Simulation summary

## MnFe2Al4 (R-3m, No. 166)
DFT-LDA results
average DOS within approximately ±0.2 eV of the Fermi level: 0.598 states/eV per atom
spin polarization near the Fermi level: -17.89 %
largest on-site spin moment: 2.728 Bohr magnetons
E_MAE (easy axis > 0): 0.047 meV/atom
MAE per unit volume (positive for easy-axis anisotropy): 0.569 MJ/m³
orbital moment m_orb of the most strongly magnetic element: 0.020 Bohr magnetons

## ScPtAuCu (Pmmm, No. 47), lattice parameters set to ScPtNiCu values
PBEsol+SOC results
average DOS within approximately ±0.2 eV of the Fermi level: 0.579 states/eV per atom

## FePt2Ni (P4/mmm)
r2SCAN+SOC results
average DOS within approximately ±0.2 eV of the Fermi level: 0.606 states/eV per atom
largest on-site spin moment: 3.432 Bohr magnetons
largest magnitude of the atomic orbital moment μL: 0.070 Bohr magnetons

## YMn2B2 (I4/mmm)
DFT (PBEsol) results
average DOS within approximately ±0.2 eV of the Fermi level: 0.685 states/eV per atom
spin polarization near the Fermi level: 38.23 %
largest on-site spin moment: 0.872 Bohr magnetons
E_MAE (easy axis > 0): 0.000 meV/atom
MAE per unit volume (positive for easy-axis anisotropy): -0.001 MJ/m³
orbital moment m_orb of the most strongly magnetic element: 0.017 Bohr magnetons

## SbGaH6 (Fm-3m, No. 225)
DFT (PBEsol) results
average DOS within approximately ±0.2 eV of the Fermi level: 0.114 states/eV per atom

## Ru2CoSn (F-43m, No. 216), lattice parameters set to Fe2CoSn values
MS1 results
average DOS within approximately ±0.2 eV of the Fermi level: 0.937 states/eV per atom
average vF: 2.954 10⁵ m/s
spin polarization near the Fermi level: 20.39 %
largest on-site spin moment: 1.568 Bohr magnetons

## Sc3CoAg2 (P4/mmm, No. 123), +2.25% biaxial strain in (001), no Poisson relaxation
LAK results
average DOS within approximately ±0.2 eV of the Fermi level: 0.586 states/eV per atom
spin polarization near the Fermi level: 13.23 %
largest on-site spin moment: 1.537 Bohr magnetons

## HfTi2Cr2N5 (R3m)
TASK results
remark: doubtful
average DOS within approximately ±0.2 eV of the Fermi level: 0.290 states/eV per atom
spin polarization near the Fermi level: -2.60 %
largest on-site spin moment: 2.981 Bohr magnetons

## Mg2Ag3PdAl4 (P1, No. 1), +1.6% uniaxial strain parallel to [100]
DFT (PBEsol) results
average DOS within approximately ±0.2 eV of the Fermi level: 0.292 states/eV per atom
strain energy per atom: 1.337 meV/atom
tension-positive uniaxial stress: 1.310 GPa

## Ir2AgCu3Al2 (R3m, No. 160), +1% (0001) biaxial strain
DFT (PBEsol) results
average DOS within approximately ±0.2 eV of the Fermi level: 0.441 states/eV per atom
strain energy per atom: 2.969 meV/atom
mean in-plane normal stress in the tension-positive convention: 3.789 GPa

## Sb3Se4 (R-3m, No. 166)
r2SCAN+D4 results
average DOS within approximately ±0.2 eV of the Fermi level: 0.406 states/eV per atom

## CaAg4P2 (R-3m, No. 166)
DFT (PBEsol) results
average DOS within approximately ±0.2 eV of the Fermi level: 0.114 states/eV per atom

## LaMnGe (P4/nmm, No. 129), +2% [001] uniaxial strain, lateral dimensions fixed
DFT-LDA results
average DOS within approximately ±0.2 eV of the Fermi level: 1.058 states/eV per atom
spin polarization near the Fermi level: -56.39 %
largest on-site spin moment: 1.590 Bohr magnetons
E_MAE (easy axis > 0): 0.220 meV/atom
MAE per unit volume (positive for easy-axis anisotropy): 1.753 MJ/m³
orbital moment m_orb of the most strongly magnetic element: 0.020 Bohr magnetons
experimental value: unstrained LaMnGe (P4/nmm): ordered moment = 2.41 μB (for Mn, 280 K, neutron powder diffraction)

## MnIrO4 (P2/m), +1% biaxial strain in the (100) plane
r2SCAN+rVV10 results
remark: doubtful
average DOS within approximately ±0.2 eV of the Fermi level: 0.319 states/eV per atom
spin polarization near the Fermi level: 79.92 %
largest on-site spin moment: 2.870 Bohr magnetons
strain energy per atom: 2.540 meV/atom
mean in-plane normal stress in the tension-positive convention: 3.564 GPa

## Y2TaCo2 (Immm), -1.5% biaxial strain in the (001) plane
DFT (PBEsol) results
average DOS within approximately ±0.2 eV of the Fermi level: 0.921 states/eV per atom
strain energy per atom: 6.578 meV/atom
mean in-plane normal stress in the tension-positive convention: -3.701 GPa

## TaPt3 (Fm-3m, No. 225), lattice parameters set to TaCu3 values
DFT (PBEsol) results
average DOS within approximately ±0.2 eV of the Fermi level: 0.657 states/eV per atom
average vF: 4.813 10⁵ m/s

## As2Sb2Se3Te3 (Imm2)
r2SCAN meta-GGA results
average DOS within approximately ±0.2 eV of the Fermi level: 0.488 states/eV per atom

## rock salt vanadium nitride (Fm-3m, No. 225), lattice parameters set to TiN values
DFT (PBEsol) results
average DOS within approximately ±0.2 eV of the Fermi level: 0.956 states/eV per atom
average vF: 3.960 10⁵ m/s
largest on-site spin moment: 0.000 Bohr magnetons

## MnAu2Ag6 (P-1)
vdW-DF-cx results
average DOS within approximately ±0.2 eV of the Fermi level: 0.354 states/eV per atom
spin polarization near the Fermi level: -20.82 %
largest on-site spin moment: 3.941 Bohr magnetons

## ZrNbSiGe (Pmmm, No. 47)
r2SCAN meta-GGA results
average DOS within approximately ±0.2 eV of the Fermi level: 0.536 states/eV per atom
average vF: 5.590 10⁵ m/s

## Fe6Si (R-3m, No. 166), FM ordering
DFT (PBEsol) results
average DOS within approximately ±0.2 eV of the Fermi level: 0.886 states/eV per atom
spin polarization near the Fermi level: 37.59 %
largest on-site spin moment: 2.254 Bohr magnetons

## Hf4Ru5Zn (P4/mmm, No. 123)
HSE06 hybrid DFT results
average DOS within approximately ±0.2 eV of the Fermi level: 0.269 states/eV per atom

## HfSnS2Te2 (P-3m1, No. 164), -1% (0001) biaxial strain
r2SCAN+D3(BJ) results
average DOS within approximately ±0.2 eV of the Fermi level: 0.179 states/eV per atom
mean in-plane normal stress in the tension-positive convention: -1.299 GPa

## Sc4FeSeS2 (P2/m, No. 10)
HSE06 hybrid DFT results
average DOS within approximately ±0.2 eV of the Fermi level: 0.068 states/eV per atom